Simulation summary

* Zr2WN in P63/mmc: DFT-HSE06 volume 15.8 Å³ per atom
* Zn2CdMgO4 in #25: rVV10 volume 13.3 Å³ per atom
* Cu2RhAu in #123: DFT-PBEsol volume 13.3 Å³ per atom
* LiCsO2Cl in #8: DFT-r2SCAN volume 23.6 Å³ per atom
* TiGe2 in #180: vdW-DF3-opt1 volume 15.6 Å³ per atom [expt.: TiGe2 (Fddd): volume 15.97 Å³/atom (diffraction)]
* La2PBr2 in #12: r2SCAN+D3(BJ) volume 31.5 Å³ per atom
* ZnCdSeTe in #24, pressurized to 8 GPa: DFT-HSE06 volume 25.5 Å³ per atom
* Mo3Ti in #71: PET-OMat-S (machine-learned potential) volume 15.8 Å³ per atom
* Cd5STe4 in #160: PET-MAD-S 1.6 (machine-learned potential) volume 33.1 Å³ per atom
* La2SbSe in #166: DFT-PBEsol volume 30.4 Å³ per atom
* Au3RbTe2 in #164: DFT-HSE06 volume 36.3 Å³ per atom
* Mg2CdTeO6 in R3: DFT-PBEsol volume 11.5 Å³ per atom
* CuSnS2 in #53: DFT-PBEsol volume 19.1 Å³ per atom
* Ru2Mo2W in #42: DFT-HSE06 volume 15.0 Å³ per atom
* In4ScN5 in #119: MS-PBEl volume 15.7 Å³ per atom
* CuAl2-type NiZr2: DFT-HSE06 volume 18.3 Å³ per atom [expt.: volume 18.47 Å³/atom (diffraction)]
* YZrP2 in R-3m: PET-MAD-S 1.6 (machine-learned potential) volume 20.6 Å³ per atom
* HgSnSeTe in #26: SCAN+rVV10 volume 27.8 Å³ per atom
* ZnMgO2 in #187, biaxially strained by +1% in the (10-10) plane: PET-OMat-S+D3(BJ) (machine-learned potential) volume 11.4 Å³ per atom
* CaSnAs2 in I-42d: r2SCAN+D3(BJ)-ATM volume 29.0 Å³ per atom
* Ge4SnTe5 in #166: DFT-r2SCAN volume 27.7 Å³ per atom
* AlCu2Ag in #139: MACE-MPA-0 (machine-learned potential) volume 14.0 Å³ per atom
* Cu4AuEr in #216: CHGNet 0.3.0 (machine-learned potential) volume 14.9 Å³ per atom
* AuHgPd2Sc2 in #38: rev-vdW-DF2 volume 18.0 Å³ per atom